First-principles data

[DFT-HSE06] Mn12Co12WGe11 (space group P-62m): density of states within about 0.4 eV of the Fermi energy = 0.297 states/eV per atom, near-EF spin polarization = -20.22 %, maximum local spin moment = 3.775 μ_B
[DFT-HSE06] K2BeGeTe4 (space group I-4), neutral Ge vacancy, 32-atom cell: average outward displacement of the defect's nearest neighbors = -0.238 Å, maximum host-atom displacement Δr_max = 1.227 Å
[N12-SX] InAlAsSb (space group Pmn21): calculated energy gap = 1.17 eV
[DFT-HSE06] ScAgF4 (space group P21/c), (010) surface, 12.9 Å film: CBM depth below vacuum = 3.52 eV
[PET-MAD-S 1.6 (machine-learned potential)] La2AlSi (space group P21/m) (remark: without LO-TO splitting): ω_max(Γ) = 275 1/cm
[r²SCAN+D3(BJ)] 1T-TiSSe, 2D form, 1 layer: work function = 5.52 eV
[DFT-r2SCAN] BaAs2P(001) slab (space group C2/m), 4.5 Å film: ionization potential = 2.38 eV
[HISS] ThNCl (space group P4/nmm): calculated widest gap in the density of states around EF = 4.195 eV, calculated energy gap between occupied and unoccupied states = 4.195 eV [measured: band gap = 3.79 eV (UV-vis diffuse reflectance)]
[DFT-HSE06] CoCu(10-11) slab (space group R-3m), 4.3 Å film: work function = 4.40 eV
[r²SCAN+SOC] MgScZnIn (space group F-43m): density of states within about 0.2 eV of the Fermi energy = 0.342 states/eV per atom, average band velocity magnitude at EF = 5.622 10⁵ m/s
[MACE-MPA-0+D3(BJ) (machine-learned potential)] NaAgZnSnS4 (space group I-4): G_VRH = 11.18 GPa, VRH Young's modulus = 31.21 GPa, ω_max(Γ) of the simulation cell = 324.3 1/cm, energy relative to the composition-weighted average of Ag2ZnSnS4 and Na2ZnSnS4 in their I-42m forms = -1.022 meV/atom, Voigt-Reuss-Hill Poisson ratio ν_VRH = 0.396, longitudinal acoustic velocity (polycrystalline average) = 4.067 km s⁻¹
[DFT-r2SCAN] HfZrGa2 (space group I41md): density of states within about 0.2 eV of the Fermi energy = 0.463 states/eV per atom, G_VRH = 85.45 GPa, VRH Young's modulus = 209.6 GPa, single-crystal elastic constant C11 = 212.8 GPa, single-crystal elastic constant C12 = 91.76 GPa, single-crystal elastic constant C13 = 64.21 GPa
[DFT (LDA)] ZrAgAl (space group I4mm), (100) surface, 10.6 Å film (remark: doubtful: it includes the strain energy of another functional's geometry): E_surf = 1.98 J m⁻²
[PET-OMat-S (machine-learned potential)] Y5CuIn4(110) slab (space group P4/mmm), 9.9 Å film: E_surf = 0.86 J m⁻²
[DFT-HSE06] SnF3 (space group Fm-3m), substitutional Al impurity at the Sn site (Al_Sn) (site 2 of 2), 1 in 8 (remark: doubtful): calculated widest gap in the density of states around EF = 1.591 eV, total magnetic moment per cell = 1 μ_B, maximum local spin moment = 0.449 μ_B
[DFT-r2SCAN] NbFe4B2, slab cut parallel to the (100) plane, about 8 Å thick (on the ordered crystal's own axes) (remark: doubtful): work function = 4.55 eV
[DFT-PBEsol] CdPb5S6 (space group C2/m): K0 = 61 GPa
[MS2] MgZnIn4Si2N8 (space group Amm2) (remark: doubtful: it includes the strain energy of another functional's geometry): energy relative to the composition-weighted average of MgIn2SiN4 and ZnIn2SiN4 in their I-42m forms = 0.396 meV/atom
[r²SCAN-L] Mg3Ga(111) slab (space group Pm-3m), 5.0 Å film: E_surf = 0.58 J m⁻²
[DFT-r2SCAN] Ca2Pd4CuAs3 (space group P-4m2): density of states within about 0.4 eV of the Fermi energy = 0.464 states/eV per atom
[DFT-PBEsol] TlSbTeO6(11-20) slab (space group P312), 7.9 Å film: E_surf = 0.82 J m⁻²
[r²SCAN+rVV10] MnBiSe2I (space group C2/m) (remark: not the ground state): maximum local spin moment = 4.581 μ_B
[DFT-r2SCAN] gamma-Ti3O5, substitutional Li impurity at the Ti site (Li_Ti) (site 2 of 2), 1 in 12 (remark: doubtful: the average over energy may be far from the value at the Fermi level itself, and can even change the other way): density of states within about 0.4 eV of the Fermi energy = 0.562 states/eV per atom
[DFT-PBEsol] ScHfPt4In2 (space group P-6m2), neutral In antisite on the Pt site (In_Pt) (next to 1 Hf, 3 In, 4 Pt and 3 Sc), 32-atom cell, from the pure elements: defect formation enthalpy ΔHf = 1.00 eV